BC2N [P2221] | DFT-PBE | theoretical smallest direct gap: 2.145 eV
HfTaMo2Si4 [Pmmm] | TPSS | theoretical band gap: 0.00 eV
SnInCu [No. 107] | DFT (LDA) (remark: doubtful: it includes the strain energy of another functional's geometry) | formation energy: 0.12 eV per atom
Ge5SnN8 [Pm], +1% biaxial strain in the (100) plane, other dimensions held | DFT-PBE | theoretical smallest direct gap: 1.119 eV
ScAuSe2 [No. 156] | DFT-HSE06 | theoretical band gap: 0.72 eV
TaScC2 [No. 166], -0.8% equibiaxial strain in (0001) | DFT-PBEsol | lattice constant a: 3.144 Å | lattice constant c: 15.84 Å | density: 9.179 g/cm³ | mean distance to the nearest neighbour: 2.224 Å | shortest distance from Ta to its first shell of neighbours: 2.202 Å | longest distance from Ta to its first shell of neighbours: 2.202 Å
Ge4Si3C [No. 8], -1.2% equibiaxial strain in (001) | DFT-r2SCAN | density of states within about 0.2 eV of the Fermi level: 0.083 states/eV per atom | energy relative to the unstrained cell: 3.353 meV/atom | mean in-plane stress, positive in tension: -2.395 GPa
2H-tungsten ditelluride | DFT (LDA) | theoretical smallest direct gap: 1.087 eV
Al2InN3 [No. 156] | HSE06@PBE | theoretical band gap: 2.43 eV
Au4SbAs [No. 99] | PBE+D3(BJ) | theoretical band gap: 0.00 eV
CuTa [No. 166] | revPBE | density of states within about 0.2 eV of the Fermi level: 0.774 states/eV per atom | mean Fermi velocity: 5.257 10⁵ m/s | energy relative to the P63/mmc structure: -350.6 meV/atom
BaBSiH [No. 156] | DFT-PBEsol | density: 4.716 g/cm³ | mean distance to the nearest neighbour: 1.792 Å | lattice constant a: 3.760 Å | lattice constant c: 5.097 Å | mean distance from the B site to its first shell of neighbours: 1.273 Å
ZrTi3O8 [C222], +3% biaxial strain in the (010) plane | GFN1-xTB (tight binding) | volume: 11.0 Å³ per atom
BiAlO3 [R3m], -1% biaxial strain in the (0001) plane | vdW-DF | theoretical band gap: 2.64 eV
Al7NiPt2Ru4 [No. 99], -1.2% [110] uniaxial strain | DFT-r2SCAN | density of states within about 0.4 eV of the Fermi level: 0.416 states/eV per atom | energy relative to the unstrained cell: 1.884 meV/atom | uniaxial stress, positive in tension: -3.779 GPa
LaCo5 [Cccm] | DFT (LDA) | lattice constant a: 4.931 Å | lattice constant b: 8.435 Å | lattice constant c: 7.608 Å | density: 9.101 g/cm³ | mean distance to the nearest neighbour: 2.413 Å | shortest distance from La to its first shell of neighbours: 2.633 Å; vs lab value: LaCo5 (CaCu5 type, P6/mmm): density 8 g/cm³
SnGe2SiO8 [No. 65] | DFT-PBEsol | transverse speed of sound in a polycrystal: 4.655 km/s | elastic Debye temperature: 723.1 K
SnSiC2 [P63mc], P3m1 order with 50% unlike pairs | r2SCAN+rVV10 | theoretical band gap: 1.38 eV
silver [No. 229] | SevenNet-l3i5 (machine-learned potential) | elastic constant C11: 78.25 GPa | elastic constant C12: 89.55 GPa | elastic constant C44: 43.86 GPa
Al2BiLaO6 [No. 132], +1% [100] uniaxial strain | DFT-PBEsol | lattice constant c: 7.591 Å | density: 7.661 g/cm³ | mean distance to the nearest neighbour: 2.016 Å | shortest distance from Al to its first shell of neighbours: 1.898 Å | longest distance from Al to its first shell of neighbours: 1.912 Å | mean transverse strain: -0.228 %
Zn2Ti3TaSi2 [No. 67] | PET-MAD-S 1.6 (machine-learned potential) | highest zone-centre vibration of the computed cell: 358.5 cm⁻¹ | energy relative to the Fmm2 order: -0.224 meV/atom
molybdenum ditelluride, two-dimensional crystal, uniaxial strain of +2.4% parallel to the shortest primitive vector | DFT-PBEsol (remark: without LO-TO splitting) | highest zone-center phonon: 295 cm⁻¹
CaH2 [P42/mnm] | DFT-r2SCAN | volume: 15.7 Å³ per atom; vs lab value: CaH2 (Pnma): volume 12.25 Å³/atom (150 K, diffraction)
TaScN2 [No. 194], [0001]–[1-100] shear strain: +3% | DFT-PBEsol | density of states within about 0.2 eV of the Fermi level: 0.019 states/eV per atom | energy relative to the unstrained cell: 6.113 meV/atom | shear stress: 6.170 GPa